| crystal | symmetry | case | functional | remark | result | measured |
|---|---|---|---|---|---|---|
| C15 YNi2 | - | - | AM05+SOC | - | density of states within about 0.2 eV of the Fermi level 0.519 states/eV per atom | - |
| HPbSeCl | C2/m | +3% biaxial strain in the (001) plane | r²SCAN+rVV10 | - | calculated smallest direct gap 2.139 eV | - |
| WFe3Si2 | P4/mmm | +1.5% uniaxial deformation along [100] | SevenNet-0 (machine-learned potential) | without LO-TO splitting | highest zone-center phonon frequency 364 cm-1 | - |
| Mg3ZnNi2In3 | P-62m | - | MACE-MPA-0 (machine-learned potential) | - | elastic constant C44 29.27 GPa; Poisson's ratio (Hill average) 0.324; longitudinal speed of sound in a polycrystal 4.000 km/s; transverse speed of sound in a polycrystal 2.042 km/s; elastic Debye temperature 259.3 K | - |
| InAl4N5 | I-4 | - | TASK | - | calculated band gap 4.02 eV | Al0.8In0.2N (alloy, P63mc): band gap = 4.44 eV (film, in the basal plane, 300 K, spectroscopic ellipsometry) |
| Na2YAgI5Br | P1 | - | DFT (PBEsol) | without LO-TO splitting | highest zone-center phonon frequency 191 cm-1 | - |
| Li2MgSnTe4 | P2/m | - | DFT-LDA | doubtful: it includes the strain energy of another functional's geometry | formation energy -0.60 eV/atom | - |
| CdZn2S2Te | P3m1 | - | HSE06 hybrid DFT | - | calculated smallest direct gap 1.227 eV | - |
| SrCdO2 | R-3m | - | B3PW91 | - | calculated band gap 3.41 eV | - |
| rock-salt SnSe | Fm-3m | -4.5% uniaxial strain along [111] | r2SCAN meta-GGA | - | lowest optical phonon at the zone centre (negative if imaginary) -56.69 cm⁻¹ | - |
| Na2HgBr4 | Cmmm | - | DFT-LDA | doubtful | hole mass (harmonic mean over directions) 1.345 m_e | - |
| Ga3AlPAs3 | Amm2 | - | DFT (PBEsol) | - | formation energy -0.36 eV/atom | - |
| PbNb2O6 | C2/m | +1.5% biaxial strain in the (001) plane | DFT (PBEsol) | - | lowest optical phonon at the zone centre (negative if imaginary) 51.56 cm⁻¹ | - |
| NaHgBiF6 | P3 | - | DFT (PBEsol) | - | elastic constant C13 65.35 GPa; elastic constant C33 123.3 GPa; elastic constant C44 27.54 GPa; Poisson's ratio (Hill average) 0.346; longitudinal speed of sound in a polycrystal 3.938 km/s; transverse speed of sound in a polycrystal 1.909 km/s | - |
| N2SeS2O2 | C2/c | 1 GPa | r²SCAN+D3(BJ) | without LO-TO splitting | highest zone-center phonon frequency 1211 cm-1 | - |
| CsCl-type TiRu | - | shear strain of +6.75% between the [001] and [110] directions | DFT-LDA | - | lowest optical phonon at the zone centre (negative if imaginary) 214.7 cm⁻¹ | - |